In₂SnBr₂I₂ (space group C2/m, No. 12) | WC | calculated band gap: 1.04 eV
CsRbAuBi (space group Ama2, No. 40) | GW (G₀W₀@r2SCAN) | calculated band gap: 1.62 eV
ThCr2Si2-type LaCo₂Si₂ (space group I4/mmm, No. 139) | PBEsol+SOC | calculated band gap: 0.00 eV
NbCo₄Ag (space group F4̄3m, No. 216) | PBEsol+DMFT | calculated band gap: 0.00 eV
PbSi₃Ge₄ (space group R3m, No. 160), -0.75% (0001) biaxial strain | v2-sregTM | calculated band gap: 0.00 eV
Hf₂Ti₂O (space group P4/mmm, No. 123), lattice fixed to that of Hf₂Zr₂O | AM05 | calculated band gap: 0.00 eV
Ga₅P₃Sb₂ (space group I4̄m2, No. 119) | PBEsol | calculated band gap: 0.43 eV
YScAl₆ (space group P6̄m2, No. 187) | MGGAC | calculated band gap: 0.00 eV
MoVSi (space group P4/nmm, No. 129) | r2SCAN | calculated band gap: 0.00 eV
KNaBa2Br6 (space group R3), -1.5% biaxial strain in the (0001) plane | optPBE-vdW | calculated band gap: 4.51 eV
Hf₂ZrTi₃N₆ (space group C2/m, No. 12) | rev-vdW-DF2 | calculated band gap: 0.00 eV
Cd8Se3Te5 (space group P3m1) | DD-RSH-CAM | calculated band gap: 1.38 eV
Ti₃InN (space group Pm3̄m, No. 221), uniaxial strain ε = +4.5% along [001] | SCAN | calculated band gap: 0.00 eV
Y₂Ag₂Ga (space group Cmmm, No. 65), lattice fixed to that of Y₂Cu₂Ga | HSE06 | calculated band gap: 0.00 eV
Ta₂W₂Cu (space group C2/m, No. 12) | HSE06 | calculated band gap: 0.00 eV
InGaBP₃ (space group P3m1, No. 156), [0001] axis strained by -3%, remaining dimensions unchanged | GW (G₀W₀@PBEsol) | calculated band gap: 0.65 eV
Ti₃Sn₂S₅Se₅ (space group P3m1, No. 156), lattice fixed to that of Hf₃Sn₂S₅Se₅ | rVV10 (remark: doubtful: the gap is so narrow that the bands may be crossed or inverted) | calculated band gap: 0.07 eV
yttrium orthoborate (space group P2₁/m, No. 11), lattice fixed to that of LaBO₃ | r2SCAN | calculated band gap: 4.62 eV
Pb3CdS2Se2 (space group R3m), +3.6% shear strain between [11-20] and [1-100] | DD-r2SCANH | calculated band gap: 1.09 eV
Ag2CuPSe4 (space group I-4) | SCAN0 | calculated band gap: 2.37 eV
CsCl-type CsBr (space group Pm-3m) | HSE06 | calculated band gap: 5.45 eV; vs experimental value: band gap = 7.3 eV
In2O3 (space group Pbcn), -1.5% uniaxial strain along [010] | sX-LDA | calculated band gap: 2.31 eV; vs experimental value: unstrained In2O3 (Ia-3): band gap = 2.62 eV (single crystal, indirect forbidden, optical absorption)
VMo (space group Pm3̄m, No. 221) | mBEEF | calculated band gap: 0.00 eV
nickel monotelluride (space group R3̄m, No. 166) | HSE06 | calculated band gap: 0.00 eV
TaIrAl (space group P6̄2m, No. 189) | HSE06 | calculated band gap: 0.00 eV
BaPdRhGe₂ (space group I4̄m2, No. 119) | r2SCAN | calculated band gap: 0.00 eV
CsBeBr2Cl (space group Cmc21) | HSE06 | calculated band gap: 6.04 eV
Cd4Zn2SeS3Te2 (space group C2) | GW (G₀W₀@r2SCAN) | calculated band gap: 1.58 eV
AuAgCl₆ (space group P312, No. 149), under +3.38% shear between [0001] and [11̄00] | HSE06 | calculated band gap: 0.81 eV
Ti4W (space group I4/m) | TASK | calculated band gap: 0.00 eV
SrHfAu2 (space group P4/mmm) | r2SCAN | calculated band gap: 0.00 eV
Ti₆ZnSi (space group Pm3̄, No. 200) | HSE06 | calculated band gap: 0.00 eV